[rev-vdW-DF2] HgO (P3221), -1% uniaxial strain along [11-20]: ΔE vs. the undeformed cell = 0.271 meV/atom, uniaxial normal stress (compression negative) = -0.398 GPa
[PBEsol] HgMn3Se3Te (P3m1), no spin: E − E_FM (FM-initialized reference) = 756.5 meV per Mn atom
[LDA] CsAgAu2Se2 (C2/m), +1.6% biaxial strain in the (001) plane: hole effective mass (harmonic mean over directions) = 0.553 m₀
[PBEsol] Hf2Co3NiSi4 (P-4m2, No. 115): atomic volume = 13.0 A^3/atom
[SCAN] Rb3ReH6 (Fm-3m), on the lattice of Cs3ReH6: magnetic moment per atom = 0.20 μ_B/atom
[r2SCAN] CuIn2Bi (R3m): atomic volume = 24.7 A^3/atom
[r²SCAN+D3(BJ)] ZrTeS4 (P2/m, No. 10): unit cell dimension a = 5.827 Å, b lattice parameter = 3.721 Å, cell parameter along the c axis = 6.558 Å, crystal density = 4.053 g/cc, ⟨d_NN⟩ = 2.586 Å, β angle of the conventional unit cell = 90.52 degrees
[PET-OMat-S (machine-learned potential)] CaRuC (P4/nmm): C44 = 11.32 GPa, polycrystalline Poisson's ratio ν (Hill average) = 0.264, polycrystalline longitudinal sound velocity = 4.640 km s⁻¹, aggregate shear-wave velocity V_S = 2.628 km s⁻¹, θ_D from elastic constants = 325.5 K
[r2SCAN] MoTi2SnS8 (P3m1) (remark: doubtful: it includes the strain energy of another functional's geometry): ΔH_f = -1.02 eV per atom
[PET-MAD-S 1.6+D3(BJ) (machine-learned potential)] MgZn4Se4Te (Imm2): ΔH_f = -0.91 eV per atom
[SevenNet-l3i5 (machine-learned potential)] AgMn2SbTe4 (I-42m) (remark: not the ground state): atomic volume = 33.8 A^3/atom
[MACE-MPA-0 (machine-learned potential)] RbAuS2 (Cmcm, No. 63) (remark: doubtful: it relaxed to a cell whose proportions differ from the given one's by over 8%; without LO-TO splitting): highest-frequency Γ mode without LO–TO splitting = 307 cm⁻¹
[HSE06+D3] COSe (R3m, No. 160), +4.5% biaxial strain in (10-10), no Poisson relaxation (remark: doubtful): hole effective mass (harmonic mean over directions) = 2.986 m₀
[PBEsol] Na4ZnP2 (R-3m): ΔH_f = -0.36 eV per atom
[r2SCAN] Ta2Ir5Fe (Amm2, No. 38): magnetic moment per atom = 0.27 μ_B/atom
[r2SCAN] Ca2MnBiO6 (C2/m, No. 12): min. O–1NN distance = 1.912 Å, distance from O to its farthest first-shell neighbor = 1.943 Å
[vdW-DF] CuScS2 (I-42d, No. 122): ΔH_f = -1.37 eV per atom
[PBEsol] Ti3Mo (Immm): ΔH_f = -0.06 eV per atom
[vdW-DF-cx] double perovskite Cs2AgAsCl6: atomic volume = 28.1 A^3/atom
[PET-OMat-S (machine-learned potential)] Ag2CuInS4 (I-42m), -0.8% biaxial strain in the (001) plane: ΔE vs. the undeformed cell = 0.377 meV/atom, ⟨σ_∥⟩ (tension positive) = -0.333 GPa
[PET-MAD-S 1.6 (machine-learned potential)] Rb2AuBr7 (I4/mmm, No. 139): lowest zone-center optical phonon frequency (negative if imaginary) = -27.53 cm⁻¹
[PBEsol] BaMoSe3 (P6_3/mmc, No. 194), P = 4 GPa: electronic DOS in a window of about ±0.2 eV centered on the Fermi energy = 0.453 states/eV per atom, DOS spin polarization near E_F = 54.65 %, largest local magnetic moment (spin contribution) = 1.016 Bohr magnetons
[r2SCAN] CoPt2Ni9 (P4/mmm, No. 123), uniaxial [100] strain of +0.8%: atomic volume = 11.5 A^3/atom
[r²SCAN+SOC] Nb4C3P (R-3m): electronic DOS in a window of about ±0.2 eV centered on the Fermi energy = 0.401 states/eV per atom
[PET-OMAD-S+D3(BJ) (machine-learned potential)] C9H5N (P-1, No. 2): atomic volume = 10.4 A^3/atom; vs measured: volume = 11.28 Å³/atom (120 K, diffraction)
[rev-vdW-DF2] V2Mo2SeTe7 (P3m1, No. 156): atomic volume = 24.6 A^3/atom
[PBEsol] Ta2Co2AlP (I-42d, No. 122): calculated direct band gap = 0.730 eV
[EAM (force field)] Ta4Pd (Fmmm, No. 69) (remark: doubtful: it relaxed to a cell whose proportions differ from the given one's by over 8%): shear modulus (VRH average) = 55.38 GPa, E_VRH = 150.6 GPa, polycrystalline Poisson's ratio ν (Hill average) = 0.360, polycrystalline longitudinal sound velocity = 4.031 km s⁻¹, aggregate shear-wave velocity V_S = 1.886 km s⁻¹, θ_D from elastic constants = 242.5 K
[HSEsol] Ta2TiSiC4 (P3m1, No. 156), 40% unlike-species pairs, P3m1 ordering: electronic DOS in a window of about ±0.4 eV centered on the Fermi energy = 0.310 states/eV per atom
[SevenNet-0 (machine-learned potential)] Ga3Al3N5As (Pmm2) (remark: doubtful: it relaxed to a cell whose proportions differ from the given one's by over 8%; without LO-TO splitting): highest-frequency Γ mode without LO–TO splitting = 661 cm⁻¹
[r²SCAN+rVV10] WOBr2I2 (P1, No. 1): atomic volume = 28.9 A^3/atom
[PET-OMat-S (machine-learned potential)] V2Fe (P-3m1, No. 164): shear modulus (VRH average) = 85.59 GPa, E_VRH = 224.3 GPa, C11 = 302.6 GPa, C12 = 133.9 GPa, C13 = 153.5 GPa, C33 = 289.7 GPa